Au8Ge (space group I4/mmm)
functional: PBEsol
lowest zone-centre optic mode frequency (negative when imaginary): 41.98 cm^-1

TaZr2Se4Te2 (space group P3m1)
functional: r²SCAN+D3(BJ)
mean density of states in a window of roughly ±0.2 eV centred on E_F: 0.510 states/eV per atom

CsTaI6 (space group C2/m)
functional: vdW-DF-C09
remark: doubtful
conduction-band effective mass: 0.77 mₑ

Mn4Rh4Ir3RuSi4 (space group P-43m)
functional: MACE-MPA-0 (machine-learned potential)
remark: without LO-TO splitting
ω_max(Γ): 340 cm^-1

TaWSSe3 (space group P-3m1), at 8 GPa
functional: HSE06+D3(BJ)
bulk modulus B: 113 GPa

chalcopyrite ZnGeAs2 (space group I-42d), +2.4% uniaxial strain along [100], other dimensions held
functional: PBEsol
calculated band gap E_g: 0.00 eV
lab value: unstrained ZnGeAs2 (I-42d): band gap 1.15 eV

In7P5As2 (space group I-4m2)
functional: PBEsol
volume per atom: 26.2 Å³ per atom

WSi (space group P213), +3% uniaxial strain along [111]
functional: r2SCAN
mean density of states in a window of roughly ±0.2 eV centred on E_F: 0.560 states/eV per atom
strain-induced change in total energy: 13.69 meV atom⁻¹
applied uniaxial stress (σ > 0 for tension): 10.12 GPa

Cu4Sn (space group R-3m)
functional: PBEsol+SOC
mean density of states in a window of roughly ±0.2 eV centred on E_F: 0.293 states/eV per atom

ScZrBi (space group P4/nmm)
functional: vdW-DF3-opt2
lowest zone-centre optic mode frequency (negative when imaginary): 61.60 cm^-1

Fe5Co3PtNi (space group P4mm)
functional: MACE-MPA-0 (machine-learned potential)
remark: doubtful: it relaxed to a cell whose proportions differ from the given one's by over 8%
single-crystal elastic constant C44: 122.9 GPa
Voigt-Reuss-Hill Poisson ratio ν_VRH: 0.356
polycrystalline P-wave velocity: 5.332 km/s
transverse sound velocity v_t of the polycrystalline aggregate: 2.523 km/s
elastic Debye temperature θ_D: 367.2 K

BaTiS4 (space group C2/c), (100) plane strained biaxially by +1%
functional: r2SCAN
distance from sulfur to the furthest atom in its first coordination sphere: 2.231 angstrom
(100) out-of-plane strain: -0.727 %